According to revTPSS, LiMg2Ag in Fm-3m has a volume per atom of 18.1 Å³ per atom.
According to DFT-PBEsol, PtNiGe2 in P21/m has a volume per atom of 14.7 Å³ per atom.
According to MACE-MPA-0 (machine-learned potential), stannic oxide in P6_422 has a volume per atom of 23.0 Å³ per atom. When SnO2 (P42/mnm) is measured, the volume is 11.91 Å³/atom (diffraction).
According to DFT-PBEsol, ε-Cu3Sn in Pmmn has a volume per atom of 13.9 Å³ per atom. In experiments on it, the volume is 14.05 Å³/atom (diffraction).
At the PET-OMat-S (machine-learned potential) level, Fe4SbAs3S4 in P1 shows a volume per atom of 15.0 Å³ per atom.
According to PBE+D3(BJ), ordered In0.5Ga0.5S0.5Se0.5 in P-6m2 has a volume per atom of 25.3 Å³ per atom.
According to PBE+D3(BJ), ordered InSbSe1.5Te1.5 in Cm has a volume per atom of 28.1 Å³ per atom.
At the PW91 level, hexagonal diamond Si in P63/mmc shows a volume per atom of 20.9 Å³ per atom. Experiment gives Si (Fd-3m) a volume of 20.02 Å³/atom (diffraction).